DFT results

When RhPt2Fe (space group #119) is calculated with PBEsol, the volume is 13.9 Å³/atom.
We ran HSE06 on ordered CoGa0.2Al0.8 (space group #123) and found that its volume is 11.2 Å³/atom.
When C16H6N4O4 (space group #4) (at 4.5 GPa) is calculated with HSE06+D3(BJ), the volume is 9.0 Å³/atom. As measured, C16H6N4O4 (P21) at ambient pressure has a volume of 10.83 Å³/atom (100 K, diffraction).
When Mn3Au5 (space group Cmmm) (at 6 GPa) is calculated with r2SCAN, the volume is 16.2 Å³/atom.
When Cs2NaYbF6 (space group Fm-3m) is calculated with mBEEF, the volume is 18.4 Å³/atom.
We ran PBEsol on Pb2Rh3S2 (space group #166) and found that its volume is 18.5 Å³/atom.
When Ru3Cr (space group #221) (+2.4% uniaxial strain along [001]) is calculated with PET-OMat-S (machine-learned potential), the volume is 13.5 Å³/atom.
When C29H23OP (space group #9) (at 2 GPa) is calculated with PET-OMAD-S+D3(BJ) (machine-learned potential), the volume is 8.6 Å³/atom. In experiments on C29H23OP (Cc) at ambient pressure, the volume is 10.57 Å³/atom (273 K, diffraction).
We ran r2SCAN on HgMg3Se3Te (space group P3m1) and found that its volume is 28.6 Å³/atom.
When ZnSiO3 (space group Ibam) (-1% uniaxial strain along [001]) is calculated with r2SCAN, the volume is 13.9 Å³/atom. As measured, unstrained ZnSiO3 (C2/c) has a volume of 11.05 Å³/atom (diffraction).
We ran PBEsol on MnTiHfSr3O9 (space group #156) and found that its volume is 12.0 Å³/atom.
When CuLiPb2S2F2 (space group #115) is calculated with PBEsol, the volume is 16.7 Å³/atom.
We ran PBEsol on shandite-type Sn2Co3S2 (-1% biaxial strain in the (10-10) plane) and found that its volume is 14.8 Å³/atom. Measurements on unstrained Sn2Co3S2 (R-3m) find a volume of 15.54 Å³/atom (diffraction).
When VFeRhPt (space group Pmmm) (at 12 GPa) is calculated with LAK (remark: doubtful), the volume is 13.6 Å³/atom.
We ran PBEsol+D3(BJ) on Ba2LiO6Br (space group #225) and found that its volume is 12.7 Å³/atom.
When Ni9Co2Fe (space group #123) is calculated with PBEsol, the volume is 10.4 Å³/atom.
We ran PET-OMat-S (machine-learned potential) on Pd4TiHf2P4 (space group #6) and found that its volume is 16.3 Å³/atom.
When SiN2 (space group Pa-3) (+2.4% uniaxial strain along [001]) is calculated with PBEsol, the volume is 7.4 Å³/atom.
When RhNb (space group #51) is calculated with r2SCAN+SOC, the volume is 15.6 Å³/atom. In experiments on RhNb (P4/mmm), the volume is 15.38 Å³/atom (diffraction).
We ran PBEsol on Sn2PbMgTe4 (space group #74) (Imma order with 46% unlike pairs) and found that its volume is 30.5 Å³/atom.
We ran rev-vdW-DF2 on BSe (space group #42) and found that its volume is 16.5 Å³/atom.
We ran PBEsol on beta1-ThK2F6 and found that its volume is 15.7 Å³/atom.
When PdSrAs2O6 (space group #160) is calculated with r2SCAN, the volume is 16.8 Å³/atom.
We ran HSE06 on Al4NiPtAgRh (space group #47) and found that its volume is 13.8 Å³/atom.
When Ni2CoMnB4 (space group #6) is calculated with LDA, the volume is 7.6 Å³/atom.
We ran SOGGA11 on FeYC2 (space group #38) and found that its volume is 12.4 Å³/atom.
When montroydite (HgO) (space group Pnma) (-1.6% uniaxial strain along [010]) is calculated with r2SCAN+D3(BJ), the volume is 16.1 Å³/atom. Experimentally, unstrained HgO (Pnma) has a volume of 16.07 Å³/atom (diffraction).
When α-CF4 (space group C2/c) (at 8 GPa) is calculated with LDA, the volume is 8.7 Å³/atom. In the lab, CF4 (C2/c) at ambient pressure shows a volume of 13.28 Å³/atom (diffraction).
We ran PBEsol on PdSnTe3Se (space group #156) and found that its volume is 25.5 Å³/atom.
We ran r2SCAN+D3(BJ) on C10H15N3O8 (space group #1) and found that its volume is 8.4 Å³/atom. In experiments on it, the volume is 8.78 Å³/atom (291 K, diffraction).
We ran HSE06+D3 on CH5NSe2 (space group #7) (at 4 GPa) and found that its volume is 11.9 Å³/atom.
When Al2InSc3N6 (space group #38) (-1.2% uniaxial strain along [010]) is calculated with r2SCAN, the volume is 10.7 Å³/atom.